We ran HISS on the (001) surface plane of tetragonal NbTi2 (space group I4/mmm, tetragonal) (4.4 Å thick layer) and found that its calculated energy gap is 0.00 eV. As measured, bulk NbTi2 (phase not stated) has a band gap of 0 eV (a metal, no gap). We ran HSE12+SOC on the (100) surface plane of tetragonal ThNCl (thorium nitride chloride) (space group P4/nmm, tetragonal) (12.1 Å thick layer) and found that its calculated energy gap is 3.90 eV. When bulk ThNCl (P4/nmm) is measured, the band gap is 3.79 eV (UV-vis diffuse reflectance). When monoclinic BaO8Ru2 (space group C2/m, monoclinic) is calculated with LDA, the calculated energy gap is 0.00 eV. When the (100) surface plane of orthorhombic AlAsInSb (space group Pmmn, orthorhombic) (12.5 Å thick layer) is calculated with PBEsol, the calculated energy gap is 0.00 eV. We ran r²SCAN on triclinic AgAu3Cd2O8 (space group P-1, triclinic) and found that its calculated energy gap is 1.06 eV. When tetragonal Co4Ti5W (space group P4/mmm, tetragonal) is calculated with HSE06, the calculated energy gap is 0.00 eV. We ran PBEsol on orthorhombic Mn2NiPt6 (space group Fmmm, orthorhombic) (remark: not the ground state) and found that its calculated energy gap is 0.00 eV. We ran PBEsol on the (100) surface plane of tetragonal Al2AsGaSb2 (space group I-4m2, tetragonal) (8.5 Å thick layer) and found that its calculated energy gap is 0.60 eV. When monoclinic zirconia (space group P2_1/c, monoclinic) is calculated with LDA, the calculated energy gap is 3.62 eV. In experiments on it, the band gap is 5.83 eV (monoclinic, direct). We ran HSE06 on rhombohedral O3SbSc (space group R3m, rhombohedral) and found that its calculated energy gap is 4.72 eV. We ran HISS+SOC on monoclinic F6Ge2Pb (space group C2/m, monoclinic) and found that its calculated energy gap is 4.38 eV. We ran HSE06 on the (11-20) surface plane of rhombohedral C3W4 (space group R-3m, rhombohedral) (7.5 Å thick layer) and found that its calculated energy gap is 0.00 eV. When tetragonal FMnO3Sr2 (space group P4/nmm, tetragonal) is calculated with r2SCAN+rVV10 (remark: not the ground state), the calculated energy gap is 0.00 eV. We ran HSE06 on the (100) surface plane of tetragonal AuOY (space group P4/nmm, tetragonal) (5.7 Å thick layer) and found that its calculated energy gap is 0.89 eV. When the (100) surface plane of monoclinic AgAl (space group C2/m, monoclinic) (4.1 Å thick layer) is calculated with HSE06, the calculated energy gap is 0.00 eV. When the (11-20) surface plane of trigonal CoFe2Ni3 (space group P-3m1, trigonal) (6.2 Å thick layer) is calculated with r²SCAN, the calculated energy gap is 0.00 eV. We ran OFR2 on Rb2RuI6 (space group Fm-3m) and found that its calculated energy gap is 0.00 eV. We ran PBEsol+SOC on tetragonal AsBiSb2U2 (space group P-4m2, tetragonal) and found that its calculated energy gap is 0.00 eV. When the (100) surface plane of tetragonal AsNbOY (space group P4/nmm, tetragonal) (5.9 Å thick layer) is calculated with TM, the calculated energy gap is 0.00 eV. When monoclinic Cu2NiPd4 (space group C2/m, monoclinic) is calculated with LDA, the calculated energy gap is 0.00 eV. When a sheet of trigonal Al2Br3P3Si2 (space group P31m, trigonal) (2 monolayers) is calculated with GW (G0W0 from r2SCAN), the calculated energy gap is 3.64 eV. When K2NaLiAg4I8 (space group P222) is calculated with PBE0, the calculated energy gap is 3.45 eV. When the (001) surface of MnGeO3 (space group C2/c) (5.2 Å film) is calculated with r²SCAN (remark: not the ground state), the calculated energy gap is 1.29 eV. We ran PBEsol on a (110) film of PdTe4Y5 (thickness: approx. 13 Å, indexing: ordered cell) and found that its calculated energy gap is 0.00 eV. When a (100) film of BaPt2Zn4 (around 8 Å in thickness, indices relative to the ordered structure's axes, outermost Zn exchanged for Mg) is calculated with HSE06, the calculated energy gap is 0.00 eV. When the (11-20) surface plane of trigonal AgAl3Cu4 (space group P3m1, trigonal) (4.1 Å thick layer) is calculated with vdW-DF2, the calculated energy gap is 0.00 eV. When the (100) surface plane of monoclinic Al3As3In2P2 (space group C2, monoclinic) (13.6 Å thick layer) is calculated with vdW-DF, the calculated energy gap is 1.33 eV. We ran HSE06 on the (100) surface of Tl2PtCl5Br (space group I4mm) (10.4 Å film) and found that its calculated energy gap is 2.80 eV. We ran r2SCAN+rVV10 on Ti4FeNi (space group Cmmm) and found that its calculated energy gap is 0.00 eV. We ran r²SCAN on the (010) surface plane of monoclinic Al2FeLiO6 (space group C2/m, monoclinic) (4.2 Å thick layer) (remark: not the ground state) and found that its calculated energy gap is 0.98 eV. We ran PBEsol on a (110) film of Ir2CoGe4 (about 10 Å thick (on the ordered crystal's own axes)) and found that its calculated energy gap is 0.00 eV. When orthorhombic HfOZr (space group Cmmm, orthorhombic) is calculated with HSE06, the calculated energy gap is 0.00 eV.